Calculated properties

intermetallic LaZnAl (Imm2, No. 44), -1% biaxial strain in the (001) plane
functional: SevenNet-0 (machine-learned potential)
remark: without LO-TO splitting
ω_max(Γ): 224 1/cm

titanium zirconium nitride (Ti4ZrN4) (I4/m, No. 87), -3% biaxial strain in the (001) plane
functional: DFT (PBEsol)
remark: without LO-TO splitting
ω_max(Γ): 663 1/cm

InBPAs (Pmm2, No. 25)
functional: DFT (PBEsol)
remark: without LO-TO splitting
ω_max(Γ): 601 1/cm

yttrium zirconium fluoride (YZrF6) (Fm-3m, No. 225), on the lattice of ScZrF6
functional: hybrid DFT (HSE06)
remark: without LO-TO splitting
ω_max(Γ): 660 1/cm

ZnAl4P4S (R3m, No. 160)
functional: MACE-MPA-0 (machine-learned potential)
remark: without LO-TO splitting
ω_max(Γ): 435 1/cm

Cu3SbS4 (P-43m, No. 215), -2.4% uniaxial strain along [111]
functional: DFT (r2SCAN)
remark: without LO-TO splitting
ω_max(Γ): 310 1/cm
observed: Cu3SbS4 (I-42m): highest zone-centre phonon 340 cm⁻¹ (nanostructure, micro-Raman)

cesium silver cadmium oxide (CsAgCdO2) (C2/m, No. 12)
functional: DFT (r2SCAN)
remark: without LO-TO splitting
ω_max(Γ): 521 1/cm

intermetallic LaLi4Ag2 (I4/mmm, No. 139)
functional: PET-OMAD-S (machine-learned potential)
remark: without LO-TO splitting
ω_max(Γ): 380 1/cm

β-PtO2 (Pnnm, No. 58), -4.5% uniaxial strain along [001], other dimensions held
functional: DFT (r2SCAN)
remark: without LO-TO splitting
ω_max(Γ): 744 1/cm
observed: unstrained PtO2 (α, P-3m1): highest zone-centre phonon 560 cm⁻¹ (Eg, highest of Raman-active modes only, Raman scattering)

potassium mercury tin telluride (K2HgSnTe4) (I-42m, No. 121)
functional: DFT (PBEsol)
remark: without LO-TO splitting
ω_max(Γ): 182 1/cm

SrZrP2O8 (C2/m, No. 12)
functional: DFT (PBEsol)
remark: without LO-TO splitting
ω_max(Γ): 1180 1/cm

Mg4Te3O (P-43m)
functional: MACE-MPA-0 (machine-learned potential)
remark: without LO-TO splitting
ω_max(Γ): 370 1/cm

yttrium aluminum oxide (Y3AlO) (Pm-3m, No. 221)
functional: DFT (r2SCAN)
remark: without LO-TO splitting
ω_max(Γ): 416 1/cm

intermetallic MgRuGa (Pmmm, No. 47), +2.4% biaxial strain in the (100) plane, other dimensions held
functional: SG4
remark: without LO-TO splitting
ω_max(Γ): 292 1/cm

Ge4O2SBr2 (C2/m)
functional: MACE-MPA-0 (machine-learned potential)
remark: without LO-TO splitting
ω_max(Γ): 482 1/cm

Ga2B4As3Sb3 (P3m1, No. 156), -1% biaxial strain in the (0001) plane
functional: PET-OMat-S (machine-learned potential)
remark: without LO-TO splitting
ω_max(Γ): 640 1/cm

intermetallic MnCu2Ga (Fm-3m, No. 225)
functional: DFT (PBEsol)
remark: without LO-TO splitting
ω_max(Γ): 234 1/cm

barium tin oxide (Ba3Sn2O7) (Cmmm, No. 65), +1% biaxial strain in the (001) plane
functional: DFT (PBEsol)
remark: without LO-TO splitting
ω_max(Γ): 684 1/cm

CsCl2 (C2/m), on the lattice of CsBr2
functional: hybrid DFT (HSE06)
remark: without LO-TO splitting
ω_max(Γ): 463 1/cm

Zn4Hg2Se4TeS (Cm)
functional: DFT (r2SCAN)
remark: without LO-TO splitting
ω_max(Γ): 264 1/cm

In4AlAs2P3 (Imm2, No. 44)
functional: DFT (r2SCAN)
remark: without LO-TO splitting
ω_max(Γ): 388 1/cm

intermetallic TaMn4Pt (F-43m, No. 216)
functional: DFT (r2SCAN)
remark: doubtful; without LO-TO splitting
ω_max(Γ): 335 1/cm

foordite (SnNb2O6), -4.5% biaxial strain in the (001) plane, other dimensions held
functional: DFT (PBEsol)
remark: without LO-TO splitting
ω_max(Γ): 925 1/cm

titanium selenide (TiSe3) (P21/m, No. 11), +3.6% shear strain between [010] and [100]
functional: DFT-LDA
remark: without LO-TO splitting
ω_max(Γ): 320 1/cm

niobium chromium carbide (NbCr2C2) (R-3m, No. 166)
functional: SevenNet-l3i5 (machine-learned potential)
remark: without LO-TO splitting
ω_max(Γ): 687 1/cm

Si2N2O (Cmc21, No. 36), +1.6% biaxial strain in the (100) plane
functional: DFT (PBEsol)
remark: without LO-TO splitting
ω_max(Γ): 1059 1/cm

intermetallic Ir3Ni2 (C2/m, No. 12)
functional: DFT (PBEsol)
remark: without LO-TO splitting
ω_max(Γ): 245 1/cm

niobium gold zinc carbide (Nb4AuZnC2) (P-6m2, No. 187)
functional: DFT (PBEsol)
remark: without LO-TO splitting
ω_max(Γ): 665 1/cm

BaB2HfO6 (R-3c, No. 167)
functional: SevenNet-l3i5 (machine-learned potential)
remark: without LO-TO splitting
ω_max(Γ): 1211 1/cm

KAgGeCl6 (F-43m, No. 216)
functional: DFT (r2SCAN)
remark: without LO-TO splitting
ω_max(Γ): 333 1/cm

LaFClI (R3m, No. 160), +1.5% biaxial strain in the (0001) plane, other dimensions held
functional: PET-MAD-S 1.6+D3(BJ) (machine-learned potential)
remark: without LO-TO splitting
ω_max(Γ): 276 1/cm

Ta5Nb (P4/mmm)
functional: DFT (PBEsol)
remark: without LO-TO splitting
ω_max(Γ): 193 1/cm